Computed values

SrCa2Ni3O6 in Cmmm by MACE-MPA-0 (machine-learned potential) -> volume 12.6 Å³ per atom
CdZnSSe in P3m1, (0001) plane strained biaxially by -0.5% by PBE -> volume 24.7 Å³ per atom
ordered Mn3Ga0.5Al0.5 in Cmmm, (001) plane strained biaxially by +0.8% by PET-OMat-S (machine-learned potential) -> volume 12.6 Å³ per atom
intermetallic PtAgCuAl in Pmmm, -1% axial strain in the [010] direction by EAM (force field) (remark: doubtful: it relaxed to a cell whose proportions differ from the given one's by over 8%) -> volume 14.6 Å³ per atom
Nb6As5P in C2, +1% biaxial strain in the (001) plane by PBE -> volume 17.7 Å³ per atom
Pb3CdSeTe3 in Pmmm, -2.4% axial strain in the [010] direction by PBE -> volume 32.1 Å³ per atom
HfZr4V2N7 (hafnium zirconium vanadium nitride) in Cm by PET-MAD-S 1.6 (machine-learned potential) -> volume 11.2 Å³ per atom
molybdenum sulfide selenide in P-6m2 by PBE+D3(BJ) -> volume 18.4 Å³ per atom
CdSnSSe in P4/mmm by PBE -> volume 24.3 Å³ per atom
ScAuSi (scandium gold silicide) in P-6m2, (0001) plane strained biaxially by -1.5% by AM05 -> volume 16.9 Å³ per atom [experimental value: unstrained ScAuSi (P-6m2): volume 17.42 Å³/atom (diffraction)]
Sr2TiMnO6 (strontium titanium manganese oxide) in P4/mmm, +1% axial strain in the [100] direction by LDA (remark: not the ground state) -> volume 11.1 Å³ per atom
SrNbO2Se in P4/mmm, at a pressure of 15 GPa by AM05 -> volume 15.5 Å³ per atom